First-principles data

orthorhombic Ce1 Ga6 Ir2 La1 in Amm2, (001) in-plane biaxial strain of +2%; PBEsol+SOC; electronic DOS in a window of about ±0.2 eV centered on the Fermi energy: 1.324 states/eV per atom
tetragonal Hf1 Sn2 Ti1 in P4/mmm; HSE (remark: doubtful: it includes the strain energy of another functional's geometry); formation enthalpy: -0.2 eV atom⁻¹
tetragonal Co1 Fe2 Ni1 P4 Pd4 in I$\bar{4}$2m, under +4.5% shear between [100] and [001]; GGA-PBEsol; electronic DOS in a window of about ±0.4 eV centered on the Fermi energy: 0.394 states/eV per atom; strain energy: 3.994 meV per atom; τ: 2.373 GPa
orthorhombic As1 Ga2 In2 Sb3 in Pmm2, (100) in-plane biaxial strain of +2%; r²SCAN; lattice constant a: 4.344 angstrom; cell length b: 4.504 angstrom; lattice parameter c: 12.76 angstrom; D$_{calc}$: 5.384 g/cm^3; average nearest-neighbor distance ⟨d$_{NN}$⟩: 2.678 angstrom; min. Ga–1NN distance: 2.564 angstrom
orthorhombic Au2 Pd3 Zr1 in Cmmm; DFT-LDA; electronic DOS in a window of about ±0.2 eV centered on the Fermi energy: 0.359 states/eV per atom
monoclinic Hg4 S2 Sn1 Te3 in Cm; GGA-PBEsol; volume: 27 A^3/atom
cubic Co1 In1 Ru1 Sc1 in F$\bar{4}$3m; r²SCAN (remark: without LO-TO splitting); highest-frequency Γ mode without LO–TO splitting: 231 cm-1
monoclinic Bi1 I2 P1 Te2 in Pm; rVV10; directional harmonic mean hole mass ⟨1/m$_h$*⟩⁻¹: 0.620 m0; G$_{VRH}$: 9.51 GPa; isotropic Young's modulus in the Voigt–Reuss–Hill (VRH) scheme: 25.01 GPa; Voigt-Reuss-Hill Poisson ratio ν$_{VRH}$: 0.315
cubic Sc2 Se4 Sr1 in Fd$\bar{3}$m; HSE; computed direct band gap: 2.697 eV
tetragonal Ag1 Cd1 Cu1 Si1 Te4 in I$\bar{4}$; DFT-LDA (remark: doubtful: the gap is so narrow that the bands may be inverted); electron band mass: 0.04 m0
tetragonal Te2 Ti3 in I4/mmm; rSCAN; electronic DOS in a window of about ±0.4 eV centered on the Fermi energy: 0.776 states/eV per atom
zinc-blende SiGe, at 4.5 gigapascals; r²SCAN (remark: without LO-TO splitting); highest-frequency Γ mode without LO–TO splitting: 436 cm-1; vs lab value: Si0.5Ge0.5 (diamond-type random alloy, Fd-3m): highest zone-centre phonon 490 cm⁻¹ (film, 300 K, Raman scattering)